Experimentally, FeB (Pnma) has a saturation moment per atom of 0.549 μB (powder, magnetometry). We ran PBE on FeB (Pnma) and found that its net spin moment is 0.6 μB per atom.

We ran HSE06 on cubic ThPdSn (F-43m) and found that its calculated E_g (direct) is 0.783 eV.